cesium tetrachloroferrate(III) (CsFeCl4) in No. 12 / r2SCAN+U+rVV10 / computed Eg^dir: 1.86 eV
CdI2-type germanium diiodide in No. 164 / r2SCAN+D4 / net spin moment: 0.0 μB/atom
BaSrZrTiO6 in No. 129 / HSE06 / computed Eg^dir: 3.95 eV / calculated density: 5.76 g cm⁻³ / E_hull (compound itself excluded from the hull): 24 meV atom⁻¹
V4O9F2 in No. 107 / r2SCAN+U / calculated density: 2.63 g cm⁻³ / E_hull (compound itself excluded from the hull): 55 meV atom⁻¹
rubidium indium diselenide (RbInSe2) in No. 140, gap: HSE06, wavelength: 589, thickness: 500 / r2SCAN+rVV10 with independent particles and HSE06's gap, at long wavelengths / independent-particle refractive index in the long-wavelength limit: 2.32 / Δn(ω→0) in the IPA: 0.207
GdMnGe2O7 in Cmme / r2SCAN+U / calculated density: 6.17 g cm⁻³ / E_hull (compound itself excluded from the hull): -7 meV atom⁻¹
Na4Fe3As4 in P-42m / PBE / formation energy from the elements: -0.3 eV/atom
KAlS2 in I-4 / r2SCAN+rVV10 / calculated density: 2.22 g cm⁻³ / atomisation energy per atom: 4.14 eV/atom
4H-GaP in P63mc / HSE06 / computed Eg: 2.2 eV; vs experiment: GaP (phase not stated): band gap = 2.3 eV (rounded value)
Fe(OH)3·H2O in No. 1 / r2SCAN+U+rVV10 / calculated density: 2.94 g cm⁻³ / E_hull (compound itself excluded from the hull): 37 meV atom⁻¹
NaEuPO4 in C2/m / r2SCAN+U, with Eu²⁺ and U = 5 eV / position of the lowest unoccupied 4f level (r2SCAN+U): 13.1 eV / r2SCAN+U energy of the highest occupied 4f state: 2.5 eV
Cs4BTe2I3 in No. 12 / HSE06 / computed Eg: 3.3 eV
Li2FeF4 in No. 55 / PBEsol+U+V / d-projected weight at the valence-band maximum (VBM) within PBEsol+U+V: 93 % / average Hubbard interaction ⟨U⟩ by the linear-response (LR) method: 6.26 eV / average metal–ligand intersite Hubbard V from linear response: 1.11 eV
BaBeGe2Te6 in No. 1 / HSEsol / computed Eg^dir: 1.49 eV / calculated density: 5.58 g cm⁻³
RbAcMg2S4 in R-3m / r2SCAN+rVV10 / calculated density: 3.66 g cm⁻³ / E_hull (compound itself excluded from the hull): 126 meV atom⁻¹ / atomisation energy per atom: 4.39 eV/atom
GaSe in P-6m2 / an optimally tuned hybrid with spin-orbit coupling / computed Eg: 2.2 eV; vs experiment: band gap = 2.03 eV (300 K, quoted from Bube 1960)
NiGaF6 in No. 2 / r2SCAN+U / calculated density: 4.56 g cm⁻³ / E_hull (compound itself excluded from the hull): 35 meV atom⁻¹
VCrBe4 in No. 216 / r2SCAN / formation energy from the elements: -0.3 eV/atom
iron(III) iodide (FeI3) in No. 148 / r2SCAN+rVV10 / volume: 35 Å3/atom
ThIrAs in No. 216 / PBE / formation energy from the elements: -0.9 eV/atom
ScPtAs in No. 62 / r2SCAN / volume: 17 Å3/atom
iron vanadate (FeVO4) in No. 65 / r2SCAN+U / volume: 12 Å3/atom; vs experiment: FeVO4 (Cmcm): volume = 11.86 Å³/atom (diffraction)
NaV2HO2 in P-3m1 / r2SCAN / formation energy from the elements: -1.7 eV/atom
La2ZrZn9 in No. 160 / r2SCAN (remark: the magnetic order is undecided) / net spin moment: 0.0 μB/atom
PaRu2Al in Fm-3m / r2SCAN / computed Eg: 0.0 eV
Fe5Si3O12 in No. 167 / r2SCAN+U / computed Eg^dir: 1.76 eV
KBiO2 in No. 15 / r2SCAN+rVV10 / incompressibility: 38 GPa
Sr2MnOsO6 in No. 15 / r2SCAN / net spin moment: 0.1 μB/atom
Li2MnCr2F10 in No. 102 / r2SCAN+U / calculated density: 3.62 g cm⁻³ / E_hull (compound itself excluded from the hull): 12 meV atom⁻¹
LiEu2CuSb2 in No. 164 / r2SCAN / incompressibility: 45 GPa
potassium hexafluorotantalate (KTaF6) in No. 148, spin polarization neglected / r2SCAN / formation energy from the elements: -3.5 eV/atom
Tl2Hg2CdTe4 in No. 9 / r2SCAN+rVV10 / volume: 32 Å3/atom